DFT results

| Compound | Symmetry | System | observed | Functional | Remark | Result |
|---|---|---|---|---|---|---|
| monoclinic AgAlSTe | Cc | - | - | r²SCAN | - | unit cell dimension a 8.548 Å; b-axis lattice constant 8.580 Å; length of lattice vector c 6.875 Å; mass per unit volume 4.774 g/cm3; average nearest-neighbor distance 2.434 Å; ∠(a, c) of the conventional cell 125.6 ° |
| RbIBr | C2/m | - | - | r²SCAN | - | Br–neighbour distance averaged over the 6 closest atoms 3.415 Å |
| tetragonal V3TiRh2 | P4mm | - | - | r2SCAN+SOC | - | near-Fermi-level density of states (DOS, window half-width ≈ 0.2 eV) 1.196 states/eV per atom |
| orthorhombic Ag4Al3 | Immm | ε_biax = +2% in the (001) plane, all other strains zero | - | r²SCAN | - | computed band-gap energy 0.00 eV |
| tetragonal magnesium boronitride | P4/mmm | - | - | PET-OMat-S (machine-learned potential) | - | C44 34.48 GPa; Poisson's ratio from the Hill-averaged bulk and shear moduli 0.290; longitudinal sound speed in the polycrystalline material 8.180 km/s; transverse acoustic velocity vT in polycrystalline form 4.449 km/s; Debye temperature from elastic wave velocities 666.2 K |
| tetragonal AgZn2AlS4 | I-42m | - | - | HSE06 | - | formation energy per atom -0.91 eV per atom |
| rhombohedral Ta4Cr | R-3m | - | - | HSE03 | - | near-Fermi-level density of states (DOS, window half-width ≈ 0.2 eV) 0.905 states/eV per atom |
| CaHfN2 | P4/nmm | - | - | r²SCAN | doubtful | CBM effective mass 0.37 mₑ |
| orthorhombic Sm6Zn2CuAl3 | Cmmm | - | - | PBEsol | - | magnetic moment 2.96 μB/atom |
| BaSr2Ga3 | P-1 | - | - | r²SCAN | - | atomic volume 35.9 Å³/atom |
| LiCdSb | P63mc | - | - | PET-OMat-S (machine-learned potential) | without LO-TO splitting | highest Γ-point phonon frequency 219 cm^-1 |
| Pd3Zn | Pm-3m | - | - | HSE06 | - | atomic volume 14.7 Å³/atom |
| orthorhombic FeMn2Pt2Ni4 | Immm | - | - | HSE06 | not the ground state; doubtful: it relaxed to a cell whose proportions differ from the given one's by over 8% | computed band-gap energy 0.00 eV |
| CsRbH2Br4 | I422 | on the lattice of CsRbH2Cl4 | - | r²SCAN | - | relative permittivity εr (electronic contribution, averaged over directions) 2.941; n_avg (long-wavelength limit, mean over directions) 1.715; birefringence (ne − no) -0.162 |
| YInSTe | R3m | - | - | M06 | - | computed smallest direct gap 3.324 eV |
| Hg3Cd3SeTe5 | P3m1 | - | - | vdW-DF2 | - | computed band-gap energy 0.00 eV |
| rhombohedral CsNaLiP | R3m | - | - | B3PW91 | - | atomic volume 31.1 Å³/atom |
| orthorhombic Be2Mg2STe3 | Pmm2 | - | - | r²SCAN | - | CBM effective mass 0.38 mₑ |
| MgSnO3 | R3c | - | - | HSE06 | - | computed smallest direct gap 4.238 eV |
| orthorhombic NiAu5 | Cmmm | - | - | SevenNet-l3i5 (machine-learned potential) | without LO-TO splitting | highest Γ-point phonon frequency 144 cm^-1 |
| tetragonal ReAlSn | I4mm | - | - | r²SCAN | - | atomic volume 16.4 Å³/atom |
| monoclinic K3BrCl2F6 | C2/m | - | - | r²SCAN | - | incompressibility 16 GPa |
| orthorhombic KLaTi2O6 | Imm2 | - | - | LDA | doubtful: it includes the strain energy of another functional's geometry | formation energy per atom -3.39 eV per atom |
| calcite-type gallium orthoborate | - | +0.8% strain applied along the [0001] axis | - | HSE06@PBE | - | computed band-gap energy 5.98 eV |
| LaPdSi | I41md | - | - | r²SCAN | - | atomic volume 22.4 Å³/atom |
| tetragonal WMo2 | P4/nmm | - | - | r²SCAN | - | phonon resistivity ρph perpendicular to c at T = 300 K 5.930 micro-ohm cm; c-axis resistivity due to electron-phonon scattering at 300 K 6.261 micro-ohm cm; electron-phonon coupling constant λ 0.366; electron MFP at 300 K 13.44 nm |
| trigonal In5AlP4Bi2 | P3m1 | - | - | LDA | - | atomic volume 27.5 Å³/atom |
| monoclinic Mg2CdZnSe4 | Cm | - | - | HSE06 | - | CBM effective mass 0.17 mₑ |
| Ag3Sc2Au2Zn | P-4m2 | - | - | r2SCAN+SOC | - | computed band-gap energy 0.00 eV |
| cubic ordered VW0.5Mo0.5 | Fm-3m | external pressure of 3 GPa | - | LDA | - | computed band-gap energy 0.00 eV |
| rhombohedral Rb2InBiI6 | R3 | external pressure of 1 GPa | - | PBEsol | - | computed smallest direct gap 0.604 eV |
| zinc-blende boron monophosphide | - | -2% strain applied along the [110] axis | unstrained BP (F-43m): volume 11.68 Å³/atom (diffraction) | PBE0 | - | atomic volume 11.3 Å³/atom |